Simulation summary

We ran v2-sregTM on Mo3Si4C7 in R3m (at 7.5 GPa) and found that its density of states within about 0.4 eV of the Fermi level is 0.352 states/eV per atom.

When NbAs in I41md (-2.25% uniaxial strain along [110], other dimensions held) is calculated with r²SCAN, the energy relative to the unstrained cell is 11.50 meV/atom and the uniaxial stress, positive in tension is -9.571 GPa.

When Ni4CoFe3 in C2/m (same cell size and shape as Fe3CoPd4) is calculated with r²SCAN, the density of states within about 0.2 eV of the Fermi level is 0.751 states/eV per atom, the spin polarisation near the Fermi level is -63.34 % and the largest spin moment on one atom is 3.191 μB.

We ran HSE06 on PdCu4 in Immm and found that its volume is 12.7 Å³/atom. In the lab, PdCu4 (P42/m) shows a volume of 12.44 Å³/atom (diffraction).

When GeSiO4 in P-42_1m (under biaxial strain of +1.6% in the (100) plane) is calculated with PBEsol, the computed band gap is 2.69 eV.

When PdCoY2C in P4/mmm (under biaxial strain of +1% in the (001) plane) is calculated with PBEsol, the volume is 17.4 Å³/atom.

We ran HSEsol on Zr2CrMnCo2 in Cmcm (+3% biaxial strain in the (100) plane) and found that its density of states within about 0.4 eV of the Fermi level is 0.372 states/eV per atom, its spin polarisation near the Fermi level is 12.49 % and its largest spin moment on one atom is 3.406 μB.

When Li2RbCsTe2 in P4mm is calculated with LDA, the lowest optical phonon at the zone centre (negative if imaginary) is 54.12 cm⁻¹.

We ran r²SCAN on Zn4CdO5 in Immm (uniaxial strain ∥ [010]: +3%) and found that its energy relative to the unstrained cell is 3.649 meV/atom and its uniaxial stress, positive in tension is 3.560 GPa.

When FeAg2SiS4 in Pc (↑↑↓↓) is calculated with GAM, the net moment is 0.00 μB/atom.

We ran PET-OMat-S (machine-learned potential) on Hg3Zn4Te7 in R3m (R3m order with 43% unlike pairs) and found that its shear modulus (Hill average) is 16.83 GPa, its Young's modulus (Hill average) is 43.92 GPa, its elastic constant C11 is 62.37 GPa, its elastic constant C12 is 25.38 GPa, its elastic constant C13 is 22.54 GPa and its elastic constant C33 is 71.91 GPa.

When Cd4Mg4S7Se in P3m1 (same cell size and shape as Mg4Zn4S7Se) is calculated with GLLB-SC, the hole mass (harmonic mean over directions) is 0.682 m_e.